First-principles data

Calculations on monoclinic SnAuPd$_{4}$ (space group C2/m) (+1.5% uniaxial strain parallel to [001]) with r2SCAN yield an average volume per atom of 16 Å^3/atom.
Calculations on NbTa2 (space group Fd-3m) with HSE06 yield a Poisson's ratio (Voigt–Reuss–Hill average) of 0.407, a longitudinal sound speed in the polycrystalline material of 4.312 km s⁻¹, a transverse acoustic velocity v$_{T}$ in polycrystalline form of 1.710 km s⁻¹ and a Debye temperature from elastic constants of 217.2 K.
With r2SCAN, we obtain for orthorhombic Rb$_{2}$P$_{3}$N$_{3}$ (space group Fmmm) an average volume per atom of 25 Å^3/atom.
Calculations on B-Ta$_{2}$O$_{5}$ with r2SCAN yield a smallest first-neighbour distance of tantalum of 1.837 Å and a largest Ta–ligand distance in the first coordination shell of 2.154 Å.
Calculations on monoclinic Sc$_{3}$K$_{3}$Te$_{5}$Se (space group Cm) with HSE06 (remark: doubtful) yield a conduction-band effective mass of 0.60 m₀.
Calculations on W3Pt6Co2Cu (space group Cmmm) with r2SCAN yield an average bond length from Co to its 12 closest atoms of 2.713 Å.
Calculations on monoclinic GePbSi$_{2}$C$_{3}$Sn (space group Cm) with PBEsol+D3(BJ) yield a computed band-gap energy of 0.0 eV.
Calculations on orthorhombic Al$_{3}$GaSb$_{2}$Bi$_{2}$ (space group Fmm2) (uniaxial ε_[010] = -3%, ε$_{⊥}$ = 0) with PET-OMat-S (machine-learned potential) yield a strain-induced change in total energy of 7.792 meV per atom and a uniaxial stress (tension positive) of -2.651 GPa.
With HSEsol, we obtain for trigonal Zn$_{4}$CdMgTe$_{6}$ (space group P3m1) a computed direct band gap of 1.756 eV.
Calculations on orthorhombic CrCuO$_{2}$ (space group Cmcm) (P = 6 GPa) with HSE06 yield a largest local magnetic moment (spin contribution) of 2.815 μ_B. Experiment gives CrCuO2 (R-3m) an ordered moment of 2.8 μB (for Cr, give or take 0.2, the largest moment of an elliptical helix, at 5 K, by neutron diffraction, on a single crystal).
Calculations on trigonal Cd$_{5}$SnSe$_{5}$Te (space group P3m1) (keeping the SnGe$_{5}$Se$_{5}$Te lattice) with TPSS yield an electronic density of states near the Fermi level (within about 0.4 eV) of 0.143 states/eV per atom.
Calculations on orthorhombic CdK$_{2}$Te$_{2}$ (space group Ibam) with r2SCAN yield a computed direct band gap of 2.390 eV.
Calculations on tetragonal InV$_{2}$ (space group I4/mmm) (-3% isotropic strain within the (001) plane) with PBEsol (remark: without LO-TO splitting) yield a highest Γ-point phonon frequency of 304 cm⁻¹.
Calculations on rhombohedral InAg$_{2}$KCl$_{6}$ (space group R$\bar{3}$) with WC yield a computed direct band gap of 2.358 eV.
Calculations on trigonal Ga$_{5}$InP$_{5}$Sb (space group P3m1) with r2SCAN yield an average volume per atom of 22 Å^3/atom.
Calculations on tetragonal Pd$_{3}$Pt$_{2}$ (space group I4/mmm) (+1% isotropic strain within the (110) plane) with HSE06 yield an average volume per atom of 15 Å^3/atom.
With LDA, we obtain for orthorhombic ZnCdMg$_{2}$Te$_{2}$Se$_{2}$ (space group Pmm2) a conduction-band effective mass of 0.13 m₀.
With SCAN, we obtain for Ca2PdAuP2 (space group P-6m2) an electronic density of states near the Fermi level (within about 0.2 eV) of 0.184 states/eV per atom.
With HSE06, we obtain for CoNiCuIn (space group Pmmm) a net magnetization of 0.5 Bohr magnetons per atom.
With PBEsol+DMFT, we obtain for Mn4SSe3 (space group Cm) (on the lattice of Zn4SSe3) a max. long-lived d moment (PM state) of 4.730 μ_B and a largest unscreened (instantaneous) d-shell local moment of 4.758 μ_B.
With r2SCAN, we obtain for tetragonal AgPd$_{2}$Hf (space group P4/mmm) an electronic density of states near the Fermi level (within about 0.2 eV) of 0.694 states/eV per atom and a Fermi velocity averaged over the Fermi surface of 4.207 10⁵ m/s.
With HSE12+SOC, we obtain for Cd3Zn2Se2Te3 (space group Imm2) (-2% biaxial strain in the (010) plane) a computed direct band gap of 1.507 eV, a strain-induced change in total energy of 6.111 meV per atom and an average of the two in-plane principal stresses (tension taken as positive) of -1.638 GPa.
With PBEsol, we obtain for MgLaGe2 (space group P4/mmm) a Debye temperature from elastic constants of 305.8 K.
With r2SCAN+rVV10, we obtain for cubic Al$_{2}$NiLi (space group Fm$\bar{3}$m) (keeping the LiPtAl$_{2}$ lattice) a computed band-gap energy of 0.0 eV.